Calculated properties

Compound  Space group  System  Theory  Calculated band gap [eV]  observed
rhombohedral BiSe3Sn  R-3  -  r2SCAN+rVV10  0.25  -
CoCu2  C2/m  on the lattice of IrCu2  GGA-PBEsol  0.00  -
monoclinic HfMg2O4  C2/m  -  Hartree-Fock+SOC  13.71  -
cubic manganese aluminum (MnAl)  Pm-3m  (110) plane strained biaxially by -0.8%  r2SCAN+SOC  0.00  -
hexagonal ordered Ba0.5Ca0.5O  P63/mmc  -  HISS  4.97  -
Al5Sb3Te3  Pmm2  -  HSE06  1.49  -
rhombohedral lanthanum scandate (LaScO3)  R-3  -  HSE06  5.56  LaScO3 (Pnma): band gap = 6.0 eV (onset of optical conductivity)
Cs2PtCl2Br2  Pmm2  -1% biaxial strain in the (001) plane  rev-vdW-DF2  1.58  -